Calculated properties

According to r2SCAN+SOC, Ti2HfC3 (space group Immm) has an average DOS within approximately ±0.2 eV of the Fermi level of 0.130 states/eV per atom. At the SG4 level, tetragonal Cs2K2OAt2 (space group I4/mmm) shows a lowest ω_opt(Γ) (< 0 if imaginary) of 27.06 cm⁻¹. At the MS-B86bl level, CuInTe2 (space group R3m) shows a calculated band gap of 0.00 eV. As measured, CuInTe2 (I-42d) has a band gap of 0.95 eV. At the HSE06 level, tetragonal RuCu4Al5 (space group P4/m) shows a formation energy from the elements of -0.40 eV/atom. According to LDA, rhombohedral NaScS2 (space group R3m) has a calculated min. direct gap of 2.281 eV. According to LDA, Ca4Fe (space group Pm-3m) has a magnetic moment per atom of 0.33 Bohr magnetons per atom. At the LDA level, tetragonal PbTa2O6 (space group P4/mmm) (remark: without LO-TO splitting) shows a highest optical phonon frequency at Γ of 897 cm⁻¹. According to r2SCAN, tetragonal Ti3In (space group P4/mmm) has a formation energy from the elements of -0.14 eV/atom. At the r2SCAN level, tetragonal Ni2CuIn (space group P4/mmm) (remark: doubtful) shows a mean magnitude of the group velocity on the Fermi surface of 4.122 10⁵ m/s. According to PBEsol, NiAs-type SnCu (space group P63/mmc) (+1.2% biaxial strain in the (10-10) plane) (remark: without LO-TO splitting) has a highest optical phonon frequency at Γ of 221 cm⁻¹. At the r2SCAN level, cubic VRuAs (space group F-43m) shows a ν (Hill average) of 0.357, a polycrystalline longitudinal sound velocity of 5.970 km/s, a speed of sound (shear waves, polycrystal) of 2.815 km/s and a Debye temperature (elastic) of 375.2 K. According to PBEsol, V3Al4 (space group Immm) (remark: without LO-TO splitting) has a highest optical phonon frequency at Γ of 430 cm⁻¹. According to r2SCAN, tetragonal CoPt3Ni4 (space group P4/mmm) has a lowest ω_opt(Γ) (< 0 if imaginary) of 60.43 cm⁻¹. According to MS-B86bl, tetragonal Mn2AuGe (space group P4/mmm) has a calculated band gap of 0.00 eV. According to PET-MAD-S 1.6 (machine-learned potential), orthorhombic LuPd (space group Cmcm) (on the lattice of YPd) has a lowest ω_opt(Γ) (< 0 if imaginary) of 77.38 cm⁻¹. According to r2SCAN, Zr2P2TeSe (space group Imm2) has a cell length a of 3.612 Å, a b lattice parameter of 5.152 Å, a c of 13.26 Å, a ρ_calc of 6.068 g/cc, a mean nearest-neighbor separation of 2.660 Å and a P–neighbour distance averaged over the 6 closest atoms of 2.710 Å. According to HSE06+D3, monoclinic SnCl3 (space group C2/m) (at 8 GPa) (remark: doubtful: the cells may differ in a second way, such as a distortion that only some of them made, so their differences needn't come from the stated change) has a calculated band gap of 2.96 eV. At the r2SCAN level, hexagonal HfSiC2 (space group P6_3mc) shows an electron effective mass m* of 0.35 mₑ. According to r2SCAN, SrHfO3 (space group R-3c) has a formation energy from the elements of -3.65 eV/atom. When SrHfO3 (Pnma) is measured, the formation enthalpy is -426.26 kcal/mol, or -3.6969 eV/atom (298 K). According to PBEsol+D3(BJ), trigonal HgGeS (space group P3m1) has a calculated band gap of 0.00 eV. At the HISS+SOC level, rhombohedral In4Al3Sb4As3 (space group R3m) (on the lattice of Ga4Al3Sb4As3) shows a calculated band gap of 0.30 eV. At the HSE06 level, Sn6SiO8 (space group F-43m) shows a calculated band gap of 2.20 eV. At the PBEsol level, TaCuNi (space group P63/mmc) (on the lattice of TaIrNi) shows a magnetic moment per atom of 0.00 Bohr magnetons per atom. According to r2SCAN, hexagonal Cu3Sn (space group P6_3/mmc) (+1.5% biaxial strain in the (11-20) plane) has a cell length a of 5.573 Å, a c of 4.302 Å, a ρ_calc of 9.035 g/cc, a mean nearest-neighbor separation of 2.606 Å, a min. Cu–1NN distance of 2.563 Å and a largest Cu–ligand distance in the first coordination shell of 2.998 Å. When unstrained Cu3Sn (phase not stated) is measured, the density is 8.9 g/cm³ (298 K). At the HSE06 level, W3MoRh2 (space group Fmm2) shows a V/N of 15.5 Å^3/atom. According to PBEsol, AuAg3 (space group P-6m2) has a (ρλ)_ab of 7.904 10⁻¹⁶ Ω m² and a bulk resistivity × MFP, c direction of 10.66 10⁻¹⁶ Ω m². At the r2SCAN level, ZnY2Sc (space group P4/mmm) shows a (ρλ)_ab of 15.51 10⁻¹⁶ Ω m² and a bulk resistivity × MFP, c direction of 19.31 10⁻¹⁶ Ω m². According to PBEsol, Cd2Be2S3Se (space group R3m) (-0.5% uniaxial strain along [1-100]) has a static k value of 9.3. According to r2SCAN, orthorhombic Sc2Pd2Zn (space group Immm) has a ρ(300 K) of 27.6 μΩ·cm. According to r2SCAN, cubic TiIr2Al (space group Fm-3m) (remark: without LO-TO splitting) has a highest optical phonon frequency at Γ of 315 cm⁻¹. According to optPBE-vdW, orthorhombic TiVW2N4 (space group Pmm2) has a calculated band gap of 0.00 eV. According to r2SCAN+D4, Cu4AlGaS6 (space group Cm) has an average DOS within approximately ±0.4 eV of the Fermi level of 0.502 states/eV per atom.